First-principles data

barium indate (space group Ima2, #46), -2.25% uniaxial strain along [100] by HSE06@PBE -> computed band gap 2.3 eV; vs experiment: Ba2In2O5 (Ima2): optical gap 2.94 eV (at an unstated temperature, by diffuse reflectance spectroscopy, on a polycrystal)